First-principles data

r²SCAN+SOC run on ordered AuAl1.25In0.75 (space group P-42m) finished: calculated band-gap energy = 0.0 eV
Stillinger-Weber (force field) run on ordered Cd0.5Hg0.5S0.5Te0.5 (space group P3m1), -1.5% biaxial strain in (0001), no Poisson relaxation finished: lowest zone-centre optic mode frequency (negative when imaginary) = 56.10 cm⁻¹
CHGNet 0.3.0 (machine-learned potential) run on CaF2-type NiSi2 (remark: without LO-TO splitting) finished: maximum zone-center phonon frequency (no LO-TO splitting) = 57 cm⁻¹
revPBE run on PdPtTe2 (space group P-3m1) finished: DOS within ~0.2 eV of E_F = 0.546 states/eV per atom
SCAN run on ordered W0.5Mo0.5Te2, two-dimensional crystal finished: calculated band-gap energy = 1.3 eV
GFN1-xTB (tight binding) run on Si4CGe3 (space group Amm2) finished: mean atomic volume = 20 A^3/atom
MS2 run on ZrGeSi2O8 (space group C2/m), external pressure of 2 GPa finished: electron effective mass = 0.92 mₑ
optB88-vdW run on rhombohedral MoS2 finished: mean atomic volume = 18 A^3/atom [experiment: volume 17.61 Å³/atom (diffraction)]
HSE06 run on BN (space group P-6m2), -1% biaxial strain in the (0001) plane finished: calculated E_g (direct) = 5.927 eV [experiment: BN (hexagonal (h-BN), P63/mmc): smallest direct gap 6.4 eV (film, 300 K, photocurrent spectroscopy)]
PBE run on matlockite-type BaFI finished: electron effective mass = 0.52 mₑ
PBE run on ordered Cd0.5Zn0.5GeO3 (space group R3) (remark: doubtful) finished: orientationally averaged effective hole mass (harmonic average) = 2.514 mₑ
MACE-MPA-0 (machine-learned potential) run on CoSe (space group Cmcm), biaxial ε_∥ = -2%, (001) plane finished: mean atomic volume = 15 A^3/atom [experiment: unstrained CoSe (P63/mmc): volume 15.12 Å³/atom (diffraction)]
rSCAN run on SiO2 (space group Pna2_1) finished: calculated band-gap energy = 6.2 eV [experiment: SiO2 (amorphous, fused silica): band gap 9.0 eV (298 K)]
PBE run on WMoN2 (space group Pnnm) finished: DOS within ~0.2 eV of E_F = 0.442 states/eV per atom
r2SCAN run on RhCu2Al6 (space group C2/m), +2% [100] uniaxial strain finished: strain energy = 2.926 meV atom⁻¹, σ (uniaxial, tension positive) = 2.936 GPa
MACE-MPA-0 (machine-learned potential) run on MgGeAs2 (space group I-42d), same cell size and shape as MgSiAs2 finished: bulk modulus = 70 GPa
HSE06 run on ordered In0.5Al0.5As0.5Sb0.25P0.25 (space group Pm), biaxial ε_∥ = -2%, (100) plane finished: calculated band-gap energy = 1.0 eV
LDA run on ReSeTe (space group P-6m2) finished: DOS within ~0.2 eV of E_F = 0.983 states/eV per atom
MACE-MPA-0 (machine-learned potential) run on ordered Hf0.5Ti0.5O2 (space group P-42_1m) finished: ΔH_f = -3.4 eV atom⁻¹ [experiment: HfTiO4 (orthorhombic alpha-PbO2 type, disordered, Pbcn): formation enthalpy -2034 kJ/mol (powder, 298 K, oxide-melt solution calorimetry with tabulated oxide enthalpies)]
PET-OMat-S (machine-learned potential) run on famatinite Ga0.75Al0.25As finished: lowest zone-centre optic mode frequency (negative when imaginary) = 76.80 cm⁻¹
GW (G0W0 from LDA) run on CsPbBr2Cl (space group P4/mmm), biaxial ε_∥ = +1.6%, (100) plane finished: calculated E_g (direct) = 2.835 eV [experiment: unstrained CsPbBr2Cl (alloy, Pnma): band gap 2.59 eV]
r²SCAN+rVV10 run on BiMnS3 (space group C2/m), +2.25% biaxial strain in (010), no Poisson relaxation finished: net magnetic moment μ = 0.0 μB per atom
TPSS run on L12 PtNi3 (space group Pm-3m), at 4 GPa finished: net magnetic moment μ = 0.6 μB per atom [experiment: PtNi3 (Cu3Au type (L1_2), ordered, Pm-3m) at ambient pressure: saturation moment per atom 0.38 μB (annealed, ordered; extrapolated to 0 K)]
r2SCAN run on AlGa3P3N (space group R3m) finished: ΔH_f = -0.5 eV atom⁻¹
LDA run on yavapaiite-type BaMoP2O8, +2% [001] uniaxial strain finished: calculated band-gap energy = 0.0 eV
PBEsol run on Ba2Sc2CAs2 (space group P-6m2) finished: mean atomic volume = 27 A^3/atom
RPBE run on ordered Hf0.5Zr0.5Si2 (space group F222) finished: ΔH_f = -0.5 eV atom⁻¹
PBE0@PBE run on ordered Hf0.5Zr0.5O2 (space group P-4m2), biaxial ε_∥ = +1%, (001) plane finished: calculated band-gap energy = 6.8 eV
HSE06 run on SnSi2 (space group I-4m2), biaxial ε_∥ = -1.6%, (110) plane finished: calculated E_g (direct) = 0.753 eV
PBEsol run on SiGa (space group I-4m2) finished: mean atomic volume = 17 A^3/atom
PBEsol run on ScSbSe2Te, two-dimensional crystal finished: lattice constant a = 3.984 Å, ⟨d_NN⟩ = 2.793 Å, out-of-plane distance between the outermost atoms = 6.721 Å
GFN1-xTB (tight binding) run on GeSi2N4 (space group Imma) finished: electron effective mass = 0.35 mₑ